DFT results

Formula  Space group  Method  Result  measured
rhombohedral AlBiO3  R3c, No. 161  HSE06+D3  volume 11 Å³ per atom  -
ScRbO2  R-3m, No. 166  r2SCAN+U  net moment 0.0 μB per atom  -
GaTe2S4Cl3  P-1, No. 2  r2SCAN+D4  volume 30 Å³ per atom  -
Nb2Gd4Na2K2O13  C2/c, No. 15  r2SCAN  largest atomic moment 6.87 μB; magnetisation 0.00 T; lead of parallel spins over the best other order -2 meV per magnetic atom  -
Sr3PCl3  Pm-3m  HSE06  calculated least direct gap 2.48 eV  -
AuBiSeCl2  Cmcm, No. 63  HSE06  calculated band gap 2.2 eV  -
elpasolite CLLC  -  r2SCAN+rVV10  volume 30 Å³ per atom  -
Cr3TlS5  C2/m, No. 12  r2SCAN  calculated least direct gap 1.24 eV  -
CaPtC2N2  C2/m, No. 12  r2SCAN  density 4.64 g/cm³; cohesive energy 5.88 eV/atom  -
Sc2Ba2O5  Pbam, No. 55  r2SCAN  bulk modulus 108 GPa  -
Fe2Cs8O3Te4  P-3m1, No. 164  r2SCAN+rVV10  largest atomic moment 3.42 μB; magnetisation 0.00 T; lead of parallel spins over the best other order -397 meV per magnetic atom  -
Pb2BrF3  P-3m1, No. 164  optB86b-vdW  volume 19 Å³ per atom  -
CdNa2Se2  Pbcn, No. 60  r2SCAN+rVV10  net moment 0.0 μB per atom  -
VAcF6  R-3, No. 148  r2SCAN+rVV10  energy of formation -4.0 eV per atom  -
lithium orthoniobate  P6_3mc, No. 186  r2SCAN  calculated band gap 5.8 eV  -
potassium metasilicate  C2/m, No. 12  r2SCAN+rVV10  energy of formation -2.5 eV per atom  K2SiO3 (phase not stated): formation enthalpy = -1548.1 kJ/mol, or -2.6741 eV/atom (single crystal, 298.15 K, HF solution calorimetry)
gadolinium dioxymonocyanamide  P-3m1, No. 164  PBE  bulk modulus 112 GPa  -
ZnIr2Hf  Fm-3m, No. 225  PBE  volume 16 Å³ per atom  -
Gd3SbO7  Cmcm, No. 63  r2SCAN  largest atomic moment 6.87 μB; magnetisation 0.00 T; lead of parallel spins over the best other order -3 meV per magnetic atom  -
Ni5CaSi3  Cmcm, No. 63  r2SCAN  net moment 0.0 μB per atom  -
Ni4SmGe  Cmmm, No. 65  PBE  energy of formation -0.5 eV per atom  -
NbLuCa2O6  R3, No. 146  r2SCANh  net moment 0.0 μB per atom  -
sodium perrhenate  I4_1/amd, No. 141  r2SCAN  energy of formation -2.0 eV per atom  NaReO4 (I41/a): formation enthalpy = -1042 kJ/mol, or -1.8 eV/atom (298.15 K)
GaMgTm  P-62m, No. 189  PBE  shear modulus 50 GPa; Young's modulus 119 GPa  -
CoGaCrO4  Imma  r2SCAN  net moment 0.0 μB per atom  -
RhCoV  I4mm, No. 107  r2SCAN  volume 13 Å³ per atom  -
rubidium auride  Pm-3m, No. 221  PBEsol  volume 33 Å³ per atom  volume = 34.64 Å³/atom (diffraction)
RhSbO4  P-42_1m, No. 113  DD-r2SCANH with spin-orbit coupling  calculated band gap 2.4 eV  -
AlBeNi4Si4  P-3m1, No. 164  r2SCAN  calculated band gap 0.0 eV  -
Cu3NaS2  C2/m, No. 12  r2SCAN+rVV10  net moment 0.0 μB per atom  -
GaCuRuCa  R3m, No. 160  r2SCAN  volume 20 Å³ per atom  -
AlB2-type hafnium diboride  P6/mmm, No. 191  r2SCAN  shear modulus 252 GPa; Young's modulus 570 GPa  shear modulus = 228 GPa, Young's modulus = 480 GPa (hexagonal)